| formula | symmetry | case | expt. | method | remark | highest zone-center phonon frequency [cm⁻¹] |
|---|---|---|---|---|---|---|
| YScAlN3 | P3m1 | - | - | PET-MAD-S 1.6 (machine-learned potential) | without LO-TO splitting | 706 |
| CuAu-type In0.5Ga0.5As | - | ε_biax = -1.5% in the (001) plane | - | revPBE | without LO-TO splitting | 232 |
| ZrSiC2 | P3m1 | ε_biax = +1% in the (0001) plane | - | MACE-MPA-0 (machine-learned potential) | without LO-TO splitting | 690 |
| ordered Mg0.5Cd0.5Te | R3m | ε_biax = -3% in the (0001) plane | - | PBEsol | without LO-TO splitting | 262 |
| 4H-Ge | - | ε_biax = +0.75% in the (0001) plane | unstrained Ge (diamond, Fd-3m): highest zone-centre phonon 300.7 cm⁻¹ (single crystal, 298 K, Raman scattering) | PBE | without LO-TO splitting | 281 |
| Ga4As3Sb | Amm2 | on the lattice of Ga4P3Sb | - | SevenNet-l3i5 (machine-learned potential) | without LO-TO splitting | 255 |
| BaPbHf2O6 | P4/mmm | ε_biax = -1.5% in the (001) plane | - | PBEsol | without LO-TO splitting | 739 |
| Ga4Se3Te3 | C2 | - | - | PET-OMAD-S (machine-learned potential) | without LO-TO splitting | 245 |
| HfZr2In | Fm-3m | - | - | PBE | without LO-TO splitting | 166 |
| h-TiAl2 | - | - | - | PBE | without LO-TO splitting | 347 |
| ordered Cd0.5Hg0.5Se | P3m1 | +1.5% [1-100] uniaxial strain, lateral dimensions fixed | - | PBE | without LO-TO splitting | 165 |
| ZrS2 | P42/nmc | - | ZrS2 (P-3m1): highest zone-centre phonon 335 cm⁻¹ (Raman at room temperature) | PBEsol | without LO-TO splitting | 369 |
| ordered In0.5Ga0.5S | P-6m2 | - | - | PBE+D3(BJ) | without LO-TO splitting | 333 |
| LiSbTe2 | R-3m | - | - | PBEsol | without LO-TO splitting | 216 |
| beta-GaS | P63/mmc | +2% biaxial strain in the (0001) plane, other dimensions held | unstrained GaS (β, P63/mmc): highest zone-centre phonon 357.6 cm⁻¹ (298 K, A1g mode, Raman) | PBE+D3(BJ) | without LO-TO splitting | 354 |
| TiCoCuAl | Pmmm | - | - | MACE-MPA-0 (machine-learned potential) | without LO-TO splitting | 336 |